Calculated properties

| Crystal | Space group | Case | observed | Method | Remark | Result |
|---|---|---|---|---|---|---|
| In | Im-3m | (110) surface, 7.9 Å film | - | GGA-PBEsol | - | mean distance to the closest neighbouring atom 3.212 angstrom; distance between the top and bottom atomic planes of the slab 5.236 angstrom; minimum interatomic distance 3.212 angstrom |
| scandium orthoniobate | I-4m2 | - | - | r²SCAN | - | cell volume per atom 13.2 Å³/atom |
| rock salt hafnium mononitride | Fm-3m | - | formation enthalpy -1.914 eV/atom (NaCl type) | SevenNet-0 (machine-learned potential) | - | formation energy -1.78 eV atom⁻¹ |
| aluminium tantalate | C2/m | (001)-oriented surface, 12.3 Å thick | - | PBE0@PBE | - | calculated minimum direct band gap 6.660 eV |
| chalcopyrite MgSnAs<sub>2</sub> | - | (110)-oriented surface, 8.7 Å thick | - | GLLB-SC | - | calculated band-gap energy 1.83 eV |
| rock salt zirconium mononitride | - | neutral N monovacancy, supercell size: 32 atoms, chemical potential limit: N-rich | - | GGA-PBEsol | doubtful | ΔE<sub>f</sub> 3.53 eV |
| Mo<sub>4</sub>GaS<sub>8</sub> | F-43m | (001)-oriented surface, 9.7 Å thick | - | GGA-PBEsol | - | E<sub>surf</sub> 0.53 J/m2 |
| Mg<sub>5</sub>Pb | P-62m | In substituting for Mg (next to 10 Mg and 2 Pb), 1/30 substitution | - | optB88-vdW | - | electronic DOS in a window of about ±0.4 eV centered on the Fermi energy 0.408 states/eV per atom |
| NiSbS | P213 | neutral S vacancy, 24-atom cell, from the pure elements | - | DFT-LDA | doubtful: it includes the strain energy of another functional's geometry | ΔE<sub>f</sub> 2.56 eV |
| Na<sub>4</sub>Zn<sub>4</sub>SiCSe<sub>2</sub> | I4mm | - | - | GGA-PBEsol | - | density ρ 3.951 g/cc; mean distance to the closest neighbouring atom 2.489 angstrom; unit-cell edge length a 5.683 angstrom; unit-cell edge length c 14.36 angstrom; mean separation ⟨d⟩ between carbon and its 4 closest neighbors 2.037 angstrom; mean separation ⟨d⟩ between silicon and its 4 closest neighbors 2.452 angstrom |
| Cs8Mg4Sb3AsI4 | P1 | - | - | AM05 | doubtful: it includes the strain energy of another functional's geometry | formation energy -0.97 eV atom⁻¹ |
| ordered Ga<sub>0.5</sub>Al<sub>0.5</sub>N | P3m1 | (11-20)-oriented surface, 4.7 Å thick | - | GGA-PBEsol | - | VBM depth below vacuum 5.52 eV |
| 24H-CdI2 | P3m1 | sheet, 2 layers | - | r²SCAN+D3(BJ) | - | mean distance to the closest neighbouring atom 3.002 angstrom; thickness t measured between outermost atomic centres 10.40 angstrom; average interlayer spacing 6.945 angstrom |
| InGa<sub>2</sub>Al<sub>3</sub>As<sub>6</sub> | Pm | Pb substituting for Ga (site 1 of 2), 1/4 substitution | - | RPBE+D3 | doubtful: it includes the strain energy of another functional's geometry | substitutional energy 1.46 eV |
| sodium niobium oxide | R3c | (11-20)-oriented surface, 5.5 Å thick | - | DFT-LDA | - | EA 2.70 eV |
| Li<sub>3</sub>SrGaTe<sub>4</sub> | P-43m | Hg substituting for Ga, 1/4 substitution | - | GGA-PBEsol | doubtful | total magnetization of the cell 0.987 Bohr magnetons |
| NbMoRu<sub>6</sub> | P4/mmm | neutral C interstitial, 32-atom simulation cell, +2% equibiaxial strain parallel to (001) | - | DFT-LDA | - | electronic DOS in a window of about ±0.4 eV centered on the Fermi energy 0.919 states/eV per atom |
| CdMnCl<sub>4</sub> | - | freestanding sheet | - | WC | - | EA 4.16 eV |
| NiFe | Pmma | (001) surface, 8.6 Å film | - | GGA-PBEsol | - | vacuum work function 4.63 eV |
| NbMo2 | Fmmm | (100) surface, 7.9 Å film | - | r²SCAN | - | electronic DOS in a window of about ±0.2 eV centered on the Fermi energy 0.941 states/eV per atom |
| Hf<sub>3</sub>Sb | P6<sub>3</sub>/mmc | (0001)-oriented surface, 5.2 Å thick | - | DFT-LDA | doubtful: it includes the strain energy of another functional's geometry | E<sub>surf</sub> 1.49 J/m2 |
| Bi3Sb3Te4Se2 | P3m1 | neutral Sb interstitial, 36-atom cell, from the pure elements | - | SevenNet-l3i5+D3(BJ) (machine-learned potential) | - | ΔE<sub>f</sub> 1.08 eV |
| AuCu3-type ScIn3 | Pm-3m | (111) surface, 5.1 Å film | - | DFT-LDA | - | vacuum work function 4.02 eV |
| WSeTe | - | neutral Te vacancy in a sheet, 36-atom cell | - | r²SCAN | doubtful | VBM depth below vacuum 5.04 eV |
| anti-CdI2-type dititanium monoxide | P-3m1 | (11-20)-oriented surface, 7.4 Å thick | - | DFT-LDA | doubtful: it includes the strain energy of another functional's geometry | E<sub>surf</sub> 2.48 J/m2 |
| BaCu2As2 | - | (101) film, about 8 Å thick (on the ordered crystal's own axes) | - | r²SCAN | - | electronic DOS in a window of about ±0.2 eV centered on the Fermi energy 0.432 states/eV per atom |
| olivine-type Mg<sub>2</sub>SnS<sub>4</sub> | - | - | - | MACE-MPA-0 (machine-learned potential) | - | formation energy -0.98 eV atom⁻¹ |
| CsCl-type cobalt monoaluminide | - | (110)-oriented surface, 12.0 Å thick | - | GGA-PBE | - | vacuum work function 4.86 eV |
| MgSn3O4 | Pmm2 | - | - | rev-vdW-DF2 | - | harmonic average of the effective mass of holes over crystal directions 0.734 m₀ |
| magnesium chromite | Fd-3m | neutral Mg monovacancy, pure-element reservoirs, 28-atom supercell | - | GGA-PBEsol | not the ground state | ΔE<sub>f</sub> 4.50 eV |
| ordered GeS<sub>0.5</sub>Se<sub>0.5</sub> | Cm | (010)-oriented surface, 7.7 Å thick | bulk GeS0.5Se0.5 (alloy, Pnma): band gap 1.28 eV (optical absorption) | HSEsol | - | calculated band-gap energy 1.25 eV |
| InGaAlN<sub>3</sub> | P3m1 | Pb substituting for Ga, 1/4 substitution | - | GGA-PBEsol | doubtful | total magnetization of the cell 0.113 Bohr magnetons; maximum local spin moment 0.016 Bohr magnetons |